First-principles data

Formula, Symmetry, Case, Theory, Volume [Å³/atom], experiment
Sc3Cu4Ga4, Immm, -, DFT (r2SCAN), 16.0, -
KBa4O5, Immm, -, r²SCAN+rVV10, 20.6, -
NaBa4Al2B8O18Br3, P42nm, -, r²SCAN0, 14.1, "volume = 13.98 Å³/atom (296 K, diffraction)"
CdSbS2Cl, #62, -, HSE06+D3, 22.4, "volume = 23.80 Å³/atom (293 K, diffraction)"
TiHf2O6, #136, -, r²SCANh, 11.7, -
Bi23Sr7O40, #12, -, r²SCAN+rVV10, 18.4, -
Zn3SeS2, #9, -, DFT (r2SCAN), 20.6, -
ZnNi6Sb, #225, -, DFT (r2SCAN), 11.8, -
Al2Zn9La, #141, -, DFT-LDA, 15.3, -
PdGa, P213, -, DFT (r2SCAN), 14.8, "volume = 14.68 Å³/atom (295 K, diffraction)"
TiNiTeO6, #163, -, r²SCAN+U, 10.9, -
Hf2Ga2Ca3SiO12, #142, -, hybrid DFT (HSE06), 12.4, -
Al4FeMn3, #123, -, DFT (r2SCAN), 13.6, -
MnIBr3, #13, -, r²SCAN+U+rVV10, 38.5, -
Th4SiAs3, #13, -, r²SCAN+rVV10, 27.1, -
ZnCl2, I-42d, -, HSE06+D3, 24.1, ZnCl2 (P21/c): volume = 25.33 Å³/atom (diffraction)
Sr3IrC3N3, #176, -, DFT (r2SCAN), 18.5, -
Sc3As2Te, #139, -, DFT (r2SCAN), 22.1, -
BiHgAs, #156, -, r²SCAN+rVV10, 27.4, -
TiCuAgTe3, #12, -, DFT (r2SCAN), 25.2, -
YLaTe3, #63, -, r²SCAN+rVV10, 33.6, -
W, Im-3m, -, DFT (r2SCAN), 15.9, volume = 15.85 Å³/atom (diffraction)
wurtzite-derived zinc antimony nitride, -, -, DFT (r2SCAN), 12.9, -
aluminium sulphide, #166, -, HSE06+D3, 17.5, -
potassium heptafluoroprotactinate(V), #15, -, r²SCAN+rVV10, 14.8, volume = 15.44 Å³/atom (diffraction)
alpha-S, Fddd, -, HSE06+D3, 24.5, volume = 25.32 Å³/atom (diffraction)
Al2CuRh3, #164, -, DFT (r2SCAN), 13.0, -
CdSr2Br6, #147, -, r²SCAN+rVV10, 28.6, -
BaMnO4, Pnma, -, DFT (r2SCAN), 15.2, volume = 15.10 Å³/atom (diffraction)
Ta2ZrC2, #71, -, DFT (r2SCAN), 13.9, -
Ir6Sc2B, #225, -, DFT (r2SCAN), 14.3, -
La2CaN, #166, non-spin-polarized, DFT (r2SCAN), 30.2, -